## trigonal C2Hg2NTi4 in P-3m1, no. 164
DFT (r2SCAN) results
rigidity modulus: 72 GPa
E-modulus: 186 GPa

## rhombohedral SSeW in R3m, no. 160
hybrid DFT (HSE06) results
computed lowest direct bandgap: 2.14 eV
computed Eg (with SOC): 1.54 eV
lab value: SSeW (R3m): optical gap = 1.77 eV (film, 1 layer, 295 K, micro-photoluminescence peak); SSeW (alloy, P63/mmc): optical gap = 1.77 eV (1 layer, micro-photoluminescence peak)

## orthorhombic GeMo3O12Sn2 in Pnma, no. 62
DFT (r2SCAN) results
surface area fraction of the dominant form on the equilibrium crystal shape: 77 %
flatness of the equilibrium crystal shape: 1.15

## tetragonal BrLaO in I4/mmm, no. 139
an estimate of Ce³⁺'s light (PBEsol ΔSCF and a learned potential's force constants, scaled to measurement) results
est. Ce(III) 5d-to-4f transition energy in emission: 3.27 eV